DFT (r2SCAN) run on BaTe (space group Pm-3m) finished: mean atomic volume = 38.2 Å³ per atom [measured: BaTe (Fm-3m): volume 42.62 Å³/atom (diffraction)]